Simulation summary

Within PET-OMat-S (machine-learned potential), Ti4NiCu3 (Pmm2) is found to have an atomic volume of 14.1 Å³ per atom.

Within MS-B86bl, monoclinic HfTi2PdNi3P4 (Pm) is found to have an atomic volume of 14.1 Å³ per atom.

orthorhombic SiSe2 (C2221) was studied in PET-OMat-S (machine-learned potential), where its atomic volume equals 29.9 Å³ per atom. When SiSe2 (Ibam) is measured, the volume is 28.25 Å³/atom (diffraction).

Within r2SCAN+D3(BJ)-ATM, YPdAl5 (P4/mmm) (-0.5% uniaxial strain along [100]) is found to have an atomic volume of 17.9 Å³ per atom.

Within r2SCAN, monoclinic Sr2SnH8 (C2/m) is found to have an atomic volume of 14.7 Å³ per atom.

Within r2SCAN, gamma′-TiNi3 is found to have an atomic volume of 11.4 Å³ per atom. In the lab, TiNi3 (P63/mmc) shows a volume of 11.67 Å³/atom (diffraction).

Fe5BGe2 (I4/mcm) (+2% biaxial strain in the (100) plane) was studied in PBEsol, where its atomic volume equals 11.1 Å³ per atom.

Within BLYP, monoclinic Pt2PdNiSi4 (Pm) is found to have an atomic volume of 15.6 Å³ per atom.

hexagonal MnCo3 (P-6m2) was studied in OFR2 (remark: doubtful), where its atomic volume equals 10.2 Å³ per atom.

Ba4CoAu (C2/m) was studied in r2SCAN, where its atomic volume equals 45.5 Å³ per atom.

Within WC, PbHgSe2 (C2/m) is found to have an atomic volume of 25.7 Å³ per atom.

tetragonal Na2TlSbO4 (I-42m) was studied in SevenNet-l3i5 (machine-learned potential), where its atomic volume equals 17.9 Å³ per atom.

Within PBEsol, rhombohedral MgPb3S3Se (R3m) is found to have an atomic volume of 24.3 Å³ per atom.

Within BEEF-vdW, trigonal CsKTeF6 (P312) is found to have an atomic volume of 25.1 Å³ per atom.

Within rVV10, CoIr4Zn (P4/mmm) is found to have an atomic volume of 14.2 Å³ per atom.

rhombohedral Mn2Fe3Ni3 (R-3m) was studied in MEAM (force field), where its atomic volume equals 11.7 Å³ per atom.

Within PET-MAD-S 1.6 (machine-learned potential), rhombohedral Mg2HfBiO6 (R3) ((0001) biaxial strain, ε = +1.2%) is found to have an atomic volume of 12.1 Å³ per atom.

orthorhombic YInRu2O7 (Imma) was studied in r2SCAN (remark: not the ground state), where its atomic volume equals 11.6 Å³ per atom.

Within PBE+U, orthorhombic MnBi2Ta2O9 (Cmc21) is found to have an atomic volume of 13.4 Å³ per atom.

Within r2SCAN+D3(BJ), monoclinic FeNb2S6 (Cc) is found to have an atomic volume of 18.4 Å³ per atom.

rhombohedral Sr2IrCu (R3m) was studied in PBEsol, where its atomic volume equals 29.9 Å³ per atom.

Within r2SCAN, monoclinic V3Co2 (C2/c) is found to have an atomic volume of 11.9 Å³ per atom.

K2Sb2SSe3 (P1) (at 6 GPa) was studied in PBEsol, where its atomic volume equals 23.8 Å³ per atom.

monoclinic BaCa4Te3Se2 (Cm) was studied in r2SCAN, where its atomic volume equals 32.0 Å³ per atom.

Within HSE06, monoclinic Pb2Sn6Se7S (Cm) is found to have an atomic volume of 27.8 Å³ per atom.

MgAg2SiTe4 (I-42m) (-1% uniaxial strain along [110]) was studied in PBEsol, where its atomic volume equals 30.4 Å³ per atom.

monoclinic Mo3Ag4Cu (P2/m) was studied in PBEsol, where its atomic volume equals 15.5 Å³ per atom.

Within PBEsol, monoclinic CoRuP2 (P21/m) (under uniaxial strain of -0.5% in the [010] direction) is found to have an atomic volume of 12.3 Å³ per atom.

Within MEAM (force field), MnCo7 (Im-3m) is found to have an atomic volume of 11.1 Å³ per atom.

Within r2SCAN, Nb4ReMo (Cmmm) is found to have an atomic volume of 16.9 Å³ per atom.

Within r2SCAN, cubic Mg3Pd3P4 (P-43m) is found to have an atomic volume of 18.8 Å³ per atom.

Within r2SCAN, hexagonal NbNi2 (P63/mmc) ((0001) biaxial strain, ε = -2%) is found to have an atomic volume of 12.4 Å³ per atom.